{"compound": "Cu1 Ge1 Ti2", "space_group": "No. 123", "system": "(001)-plane biaxial strain: +1%", "method": "HSE", "remark": "without LO-TO splitting", "ω_max(Γ) [cm⁻¹]": 328}
{"compound": "Br1 Mg1 Sb1 Te2", "space_group": "No. 12", "method": "PET-OMat-S (machine-learned potential)", "remark": "without LO-TO splitting", "ω_max(Γ) [cm⁻¹]": 235}
{"compound": "C2 Mo1 Si1", "space_group": "No. 31", "method": "GGA-PBEsol", "remark": "without LO-TO splitting", "ω_max(Γ) [cm⁻¹]": 758}
{"compound": "Mo1 Si2 Ta5", "space_group": "No. 115", "method": "PET-MAD-S 1.6 (machine-learned potential)", "remark": "without LO-TO splitting", "ω_max(Γ) [cm⁻¹]": 290}
{"compound": "Ag2 Cl6 Pb1 Sr1", "space_group": "No. 148", "system": "-0.75% [1-100] uniaxial strain", "method": "HSE", "remark": "without LO-TO splitting", "ω_max(Γ) [cm⁻¹]": 224}
{"compound": "Ca1 Ni2 Si1", "space_group": "No. 59", "system": "lattice fixed to that of BaNi2Si", "method": "r²SCAN", "remark": "without LO-TO splitting", "ω_max(Γ) [cm⁻¹]": 367}
{"compound": "vanadium(IV) selenide", "space_group": "No. 166", "system": "lattice fixed to that of TaSe2", "method": "r²SCAN+D3(BJ)", "remark": "without LO-TO splitting", "ω_max(Γ) [cm⁻¹]": 299}
{"compound": "cadmium(II) sulfide", "space_group": "No. 160", "system": "(0001)-plane biaxial strain: +0.75%", "method": "r²SCAN", "remark": "without LO-TO splitting", "ω_max(Γ) [cm⁻¹]": 292, "measured": "CdS (F-43m): highest zone-centre phonon 246 cm⁻¹ (film, 4.1 nm, 100 K, in situ resonant Raman)"}
{"compound": "defect chalcopyrite magnesium gallium selenide", "method": "GGA-PBEsol", "remark": "without LO-TO splitting", "ω_max(Γ) [cm⁻¹]": 282}
{"compound": "Cr1 Ga2 S4", "space_group": "No. 164", "system": "(0001)-plane biaxial strain: -0.75%", "method": "r²SCAN+rVV10", "remark": "without LO-TO splitting", "ω_max(Γ) [cm⁻¹]": 381}
{"compound": "As2 Ca3 P1", "space_group": "No. 189", "system": "+1.5% strain along the [0001] axis, no transverse cell relaxation", "method": "GGA-PBEsol", "remark": "without LO-TO splitting", "ω_max(Γ) [cm⁻¹]": 395}
{"compound": "As4 Ga2 In3 Sb1", "space_group": "No. 160", "system": "3 GPa", "method": "r²SCAN", "remark": "without LO-TO splitting", "ω_max(Γ) [cm⁻¹]": 263}
{"compound": "MgY2GeO6", "space_group": "R-3", "method": "HSE", "remark": "without LO-TO splitting", "ω_max(Γ) [cm⁻¹]": 740}
{"compound": "Pt3 Ta4", "space_group": "No. 191", "method": "EAM (force field)", "remark": "without LO-TO splitting", "ω_max(Γ) [cm⁻¹]": 209}
{"compound": "Ta1 Zr2", "space_group": "No. 191", "method": "HSE", "remark": "without LO-TO splitting", "ω_max(Γ) [cm⁻¹]": 179}
{"compound": "PtAl5", "space_group": "P-3m1", "method": "PET-OMat-S (machine-learned potential)", "remark": "without LO-TO splitting", "ω_max(Γ) [cm⁻¹]": 350}